We ran GGA-PBEsol on ZrGeO₄ (No. 141) ((001) biaxial strain, ε = +1%) and found that its volume is 12 Å³/atom. In experiments on unstrained ZrGeO4 (I41/a), the volume is 10.41 Å³/atom (diffraction).

We ran PET-OMAD-S (machine-learned potential) on wolframite-type NbGaO₄ and found that its volume is 11 Å³/atom. When NbGaO4 (C2) is measured, the volume is 12.59 Å³/atom (diffraction).